DFT results

r²SCAN+U gives NiInF4 (Amm2, no. 38) a theoretical band-gap energy of 2.38 eV.

HSE06 gives SrMgSn (Pnma, no. 62) a theoretical band-gap energy of 0.00 eV.

HSE06 predicts that YCuTe2 (P3m1, no. 156) has a theoretical band-gap energy of 1.19 eV. In experiments on YCuTe2 (low-temperature trigonal, P-3m1), the band gap is 0.6 eV (ceramic).

HSE06 gives Th(CN2)2 (P4/mcc, no. 124) a theoretical band-gap energy of 1.94 eV.